[TPSS] MoHfCN (space group P3m1, #156), -1.5% biaxial strain in the (0001) plane: calculated E_g = 0.00 eV
[DFT-r2SCAN] Ge₁₁Sn (space group Cm, #8): calculated E_g = 0.00 eV
[SCAN] Al₂Hf₃Ba₃ (space group P4̄m2, #115), at 1.5 GPa: calculated E_g = 0.00 eV
[DFT-HSE06] Pb₃S₂Se (space group P3̄m1, #164): calculated E_g = 0.73 eV
[HSE03] Ti₂PbBaO₆ (space group P4/mmm, #123): calculated E_g = 2.90 eV
[GW (G0W0@PBE)] Si₂CO₆ (space group C2, #5): calculated E_g = 9.40 eV
[DFT-PBEsol] ScYP₂ (space group P4/mmm, #123): calculated E_g = 0.00 eV
[rSCAN] CdS (space group P6₃/mmc, #194): calculated E_g = 0.90 eV [lab value: CdS (hexagonal, P63mc): band gap = 2.53 eV]
[RPBE] Ag₄Na₄Se₂TeS (space group I4mm, #107), +1.6% uniaxial strain along [100]: calculated E_g = 0.50 eV
[DFT-r2SCAN] ReFe₂ (space group P6₃/mmc, #194): calculated E_g = 0.00 eV
[SCAN] HgZnTe₂ (space group P4/mmm, #123): calculated E_g = 0.00 eV
[DFT-PBEsol] Sn4Ge3Si5 (space group Cm): calculated E_g = 0.00 eV
[DFT-PBE] Pb3ZrNb2O9 (space group P4mm), +1.6% uniaxial strain along [001]: calculated E_g = 0.00 eV
[DFT-HSE06] TaLiO₃ (space group Cmcm, #63), -3% biaxial strain in the (100) plane: calculated E_g = 5.37 eV [lab value: unstrained TaLiO3 (R3c): band gap = 4.8 eV (powder, UV-vis diffuse reflectance)]
[DFT-PBE] GeSi2O6 (space group C222), -1.5% biaxial strain in the (001) plane: calculated E_g = 4.90 eV
[WC] SnZn₂Hg (space group F4̄3m, #216), at 4 GPa: calculated E_g = 0.00 eV